First-principles data

Within hybrid DFT (HSE06), BiK2S4Sb [P2/m, No. 10] is found to have a calculated Eg of 1.63 eV.

La2MgCo2 [P4/mbm] was studied in DFT (r2SCAN), where its calculated Eg equals 0.00 eV.

Na2Tl7 [P-31m] was studied in DFT (r2SCAN), where its calculated Eg equals 0.00 eV.

Within hybrid DFT (HSE06), RbSSe3 [P-1, No. 2] is found to have a calculated Eg of 0.48 eV.

Within hybrid DFT (HSE06), CsF6NiSc [Imma, No. 74] is found to have a calculated Eg of 6.20 eV.

FeCoAlSi [F-43m] was studied in hybrid DFT (HSE06), where its calculated Eg equals 0.00 eV.

Within DFT (r2SCAN), Hf3Fe2Pd2As4 [Pm] is found to have a calculated Eg of 0.00 eV.

Within DFT (r2SCAN), CrMnRh2 [Cmmm, No. 65] is found to have a calculated Eg of 0.00 eV.

Within DFT (r2SCAN), AlAsO4 [C2221] is found to have a calculated Eg of 4.97 eV.

Within hybrid DFT (HSE06), BaNa2O5Os [Immm, No. 71] is found to have a calculated Eg of 1.25 eV.

NaPtIrO4 [Imma] was studied in DFT (r2SCAN), where its calculated Eg equals 0.86 eV.

Within hybrid DFT (HSE06), Sc6GeSi2S3 [C2/m] is found to have a calculated Eg of 0.00 eV.

As measured, SrRu2As2 (I4/mmm) has a band gap of 0 eV (a metal, no gap). Within hybrid DFT (HSE06), SrRu2As2 [I4/mmm] is found to have a calculated Eg of 0.00 eV.

Within hybrid DFT (HSE06), FeO7RhSr3 [I4mm, No. 107] is found to have a calculated Eg of 0.00 eV.

NaYCu2Sb2 [P-3m1] was studied in hybrid DFT (HSE06), where its calculated Eg equals 0.00 eV.

Within GW (G₀W₀@r2SCAN), BiO6SbTi [P312, No. 149] is found to have a calculated Eg of 3.55 eV.

AgMgZn2Se4 [I-42m] was studied in r2SCAN+rVV10, where its calculated Eg equals 0.00 eV.

Within DFT (r2SCAN), AgAuTi2 [P4mm, No. 99] is found to have a calculated Eg of 0.00 eV.

Within DFT (r2SCAN), Na4PrPu3S8 [R-3m, No. 166] (remark: 4f levels left out) is found to have a calculated Eg of 0.82 eV.

Pb2ZnNiO6 [R3] was studied in hybrid DFT (HSE06), where its calculated Eg equals 0.85 eV.

VOBr [Pmmn] was studied in GW (G₀W₀@r2SCAN), where its calculated Eg equals 2.02 eV.

Within hybrid DFT (HSE06), K2O2Pd [Immm, No. 71] is found to have a calculated Eg of 3.31 eV.

Within hybrid DFT (HSE06), CeFe3(BO3)4 [R32] is found to have a calculated Eg of 2.31 eV.

Within r2SCAN+U+rVV10, Cs2GaVCl6 [Fm-3m] is found to have a calculated Eg of 1.18 eV.

AgF12Li6 [R-3, No. 148] was studied in hybrid DFT (HSE06), where its calculated Eg equals 0.29 eV.

AuCuNbZn [P4mm, No. 99] was studied in DFT (r2SCAN), where its calculated Eg equals 0.00 eV.

C5H3N3O2 [P21/c, No. 14] was studied in hybrid DFT (HSE06), where its calculated Eg equals 4.11 eV.

Within DFT (r2SCAN), Au3Ga4InLa2 [P-4m2, No. 115] is found to have a calculated Eg of 0.00 eV.

Li4AlTcO6 [C2] was studied in hybrid DFT (HSE06), where its calculated Eg equals 1.34 eV.

CrNb2Te2Se4 [P1] was studied in r2SCAN+rVV10, where its calculated Eg equals 0.00 eV.

Within hybrid DFT (HSE06), DyP5 [P21/m, No. 11] (remark: 4f levels left out) is found to have a calculated Eg of 0.66 eV.

Within hybrid DFT (HSE06), Se3Tl [Aea2, No. 41] is found to have a calculated Eg of 0.00 eV.